DFT results

CaPtO3 (Cmcm) by rev-vdW-DF2 → formation energy per atom -1.77 eV per atom
orthorhombic KClO4 by r2SCAN+D3 → calculated VBM–CBM gap 6.84 eV; vs expt.: band gap 6.0 eV (approximate value)
Cs3As (P63cm) by r2SCAN+D3 → formation energy per atom -0.44 eV per atom
D024 Pd3Zr (P63/mmc) by r2SCAN+D3 → unit-cell edge length a 5.611 Å, lattice parameter c 9.229 Å; vs expt.: a = 5.623, c = 9.254 Å (TiNi3 type)
gamma-WAg2O4 by DFT-r2SCAN → V/N 14.6 Å3/atom
orthorhombic Au3Y (Pmmn) by PET-OMat (a learned potential that was trained on PBE), at its own relaxed structure and not DFT's → V/N 20.2 Å3/atom
hP12-WB2 (P63/mmc) by DFT-HSE06 → modulus of elasticity in shear (isotropic) 252 GPa, polycrystalline elastic modulus E 609 GPa, aggregate Poisson's ratio 0.209, elastic stiffness constant C11 645 GPa, elastic stiffness constant C12 151 GPa, elastic stiffness constant C13 198 GPa
YbAgGe (P-62m) by r2SCAN0 → V/N 19.8 Å3/atom; vs expt.: volume 19.81 Å³/atom (diffraction)
half-Heusler BiPdLa by r2SCAN+D4 → unit-cell edge length a 6.903 Å; vs expt.: a = 6.82 Å
wolframite-type MnMoO4 (P2/c) by r2SCAN+rVV10 → local spin moment on Mn 3.92 μ_B
orthorhombic CoBaF4 (Cmc21) by DFT-PBE → local spin moment on Co 2.50 μ_B; vs expt.: ordered moment 3.4 μB (for Co, 4.7 K)
hexagonal Pd2Ge by BEEF-vdW → net spin moment 0.00 Bohr magnetons per atom
perovskite BaZrS3 (Pnma) by PBE+D3 → unit-cell edge length a 7.082 Å, lattice parameter b 9.945 Å, lattice parameter c 6.956 Å; vs expt.: a = 7.06, b = 9.981, c = 7.025 Å (on the paper's own axes)
TiOBr (Pmmn) by optB86b-vdW → unit-cell edge length a 3.360 Å, lattice parameter b 4.020 Å, lattice parameter c 7.947 Å; vs expt.: a = 3.487, b = 3.787, c = 8.529 Å (diffraction, on the paper's own axes)
CsCl-type AlRu by rVV10 → net spin moment 0.00 Bohr magnetons per atom
CdI2-type MgI2 by vdW-DF-cx → V/N 34.1 Å3/atom; vs expt.: volume 34.18 Å³/atom (150 K, diffraction)
kyawthuite (BiSbO4) (C2/c) by PBE+D3 → maximum phonon frequency at Γ with the non-analytical term correction 724 cm-1
orthorhombic ScLaO3 (Pnma), structure relaxed at the r²SCAN level by DD-RSH-CAM with spin-orbit coupling → calculated lowest direct bandgap 7.19 eV; vs expt.: band gap 6.0 eV (onset of optical conductivity)
ScCu2 (I4/mmm) by vdW-DF3-opt2 → V/N 14.9 Å3/atom
BaCu2GeS4 (P3121) by SCAN → formation energy per atom -0.96 eV per atom
half-Heusler SnNiZr by BLYP → K_0 108 GPa
orthorhombic Ga2EuSe4 (Fddd) by vdW-DF2 → net spin moment 0.00 Bohr magnetons per atom
tetragonal ZnNa2Ge2Se6 (I4/mcm), lattice parameters and atomic positions from r2SCAN+rVV10 by HSE06 with spin-orbit coupling → calculated VBM–CBM gap 2.20 eV; vs expt.: ZnNa2Ge2Se6 (tetragonal): band gap 2.36 eV
YB6 (Pm-3m) by BLYP → elastic stiffness constant C33 437 GPa, elastic stiffness constant C44 35.7 GPa, elastic stiffness constant C66 35.7 GPa